crystal; symmetry; system; functional; remark; result; measured
YCu; Pm-3m; -; GGA-PBE; -; "electronic DOS in a window of about ±0.2 eV centered on the Fermi energy 0.601 states/eV per atom; avg. Fermi velocity vF 5.690 10⁵ m/s; intraband plasma frequency ωp (isotropic average) 5.064 eV; product of resistivity and electron mean free path, averaged over directions 11.57 10⁻¹⁶ Ω m²"; -
SiC3; Imm2; -; GFN1-xTB (tight binding); -; hole conductivity effective mass (directional harmonic mean) 1.047 m₀; -
CuGe2Sn3O6; P4mm; -; DFT-LDA; -; ΔHf -1.35 eV atom⁻¹; -
CdMnTe2; Cmmm; -; r²SCAN; -; maximum local spin moment 4.373 μB; -
BaTi2ZrO6; R32; pressurized to 6 GPa; GGA-PBE; -; magnetic moment 0.16 μB per atom; -
Ga7N4As3; R3m; -; r²SCAN; -; electronic DOS in a window of about ±0.4 eV centered on the Fermi energy 0.112 states/eV per atom; -
BaSrRu2O6; Imm2; -; GGA-PBEsol; -; longest O bond length in the first coordination shell 1.992 Å; -
MnAg3; Cmmm; -; PET-OMat-S (machine-learned potential); not the ground state; bulk modulus K 87 GPa; -
alpha-Fe2O3; -; +4.5% biaxial strain parallel to (0001); r²SCAN; -; mean in-plane stress σ∥ (positive = tensile) 16.15 GPa; -
Co5Cu3; P-6m2; +2.4% biaxial strain parallel to (0001); GGA-PBE; -; "lattice parameter a 2.575 Å; c-axis length 16.32 Å; density ρ 8.595 g/cm³; average nearest-neighbour interatomic distance 2.504 Å; shortest Cu–X distance (X in the first shell) 2.568 Å; longest Cu bond length in the first coordination shell 2.579 Å"; -
6H-SiC; -; -; PBE+D3; -; ΔHf -0.30 eV atom⁻¹; formation enthalpy = -65.2 kJ/mol (6H, 298 K)
MoAs; P63/mmc; -; DFT-LDA; -; electronic DOS in a window of about ±0.2 eV centered on the Fermi energy 0.509 states/eV per atom; -
Cd4Sb6ICl; C2; -; r²SCAN; -; average of the 2 shortest interatomic distances from the Sb site 2.817 Å; -
MgHg3Ge2Se8; C2; +1.6% biaxial strain parallel to (001); PBEsol+D3(BJ); -; electron effective mass 0.06 m₀; -
BiAlO3; Pmm2; at 12 GPa; GGA-PBE; -; "lattice parameter a 2.924 Å; b lattice parameter 3.691 Å; density ρ 8.441 g/cm³; average nearest-neighbour interatomic distance 1.966 Å; shortest O–X distance (X in the first shell) 1.846 Å; longest O bond length in the first coordination shell 2.271 Å"; BiAlO3 (perovskite, R3c) at ambient pressure: density = 8.201 g/cm³ (from unit-cell volume)
In4Al2P3Sb3; Cm; +1.2% uniaxial strain parallel to [100]; r²SCAN; -; "lattice parameter a 16.04 Å; b lattice parameter 4.271 Å; c-axis length 10.29 Å; density ρ 4.759 g/cm³; average nearest-neighbour interatomic distance 2.575 Å; shortest P–X distance (X in the first shell) 2.478 Å"; -
NbTiAlC; P-6m2; -; DFT-LDA; -; electronic DOS in a window of about ±0.4 eV centered on the Fermi energy 0.350 states/eV per atom; -
spinel CdGa2O4; Fd-3m; +2% uniaxial strain parallel to [110]; GFN1-xTB (tight binding); -; mean atomic volume 12.4 Å3/atom; -
Co6Pd14Sb7; R-3; -; GGA-PBE; -; magnetic moment 0.27 μB per atom; -
monoclinic ZrO2; P21/c; -0.5% biaxial strain parallel to (010); rigid-ion Morse (force field); -; "elastic strain energy 0.419 meV atom⁻¹; mean in-plane stress σ∥ (positive = tensile) -1.219 GPa"; -
rhombohedral KNbO3; R3m; -; DFT-LDA; -; mean atomic volume 12.4 Å3/atom; KNbO3 (P4mm): volume = 12.98 Å³/atom (diffraction)
Cd2HfTiO6; R3; -; GGA-PBE; -; "density ρ 7.026 g/cm³; average nearest-neighbour interatomic distance 2.049 Å; lattice parameter a 5.573 Å; c-axis length 14.42 Å; average of the 6 shortest interatomic distances from the Ti site 2.015 Å"; -
Zr2Cd; I4/mmm; -; r²SCAN; -; "electronic DOS in a window of about ±0.2 eV centered on the Fermi energy 0.748 states/eV per atom; avg. Fermi velocity vF 3.775 10⁵ m/s"; -
Hg6S3Te2Se; P31m; -; GGA-PBE; -; theoretical energy band gap 0.00 eV; -
PtNiTe2; R3m; -; DFT-LDA; -; lowest zone-centre optic mode frequency (negative when imaginary) 85.72 cm⁻¹; -
Ga3NSb2; Imm2; -; MACE-MPA-0 (machine-learned potential); -; lowest zone-centre optic mode frequency (negative when imaginary) 50.79 cm⁻¹; -
Ga2AlBAs4; Pm; -0.75% uniaxial strain parallel to [100]; PBEsol0; -; theoretical energy band gap 1.84 eV; -
Mn2NiCuSb2; R3m; -0.8% uniaxial strain parallel to [0001]; GGA-PBEsol; -; magnetic moment 1.42 μB per atom; -
wurtzite MgTe; -; pressurized to 4 GPa; GGA-PBEsol; -; theoretical min. direct gap 2.800 eV; MgTe (β, wurtzite, P63mc) at ambient pressure: band gap = 3.49 eV (direct)
Zn2AsI; R3m; +2% biaxial strain parallel to (0001); GGA-PBEsol; -; "elastic strain energy 7.090 meV atom⁻¹; mean in-plane stress σ∥ (positive = tensile) 2.136 GPa"; -
CuNbO3; R-3c; -3% axial strain along [11-20] at fixed cross-section; GGA-PBE; -; "average nearest-neighbour interatomic distance 1.965 Å; shortest O–X distance (X in the first shell) 1.957 Å; longest O bond length in the first coordination shell 2.012 Å"; -
Al4TeSe2S; P3; (0001) biaxial strain, ε∥ = +2%, ε⊥ = 0; PET-OMat-S+D3(BJ) (machine-learned potential); -; "elastic strain energy 6.676 meV atom⁻¹; mean in-plane stress σ∥ (positive = tensile) 2.036 GPa"; -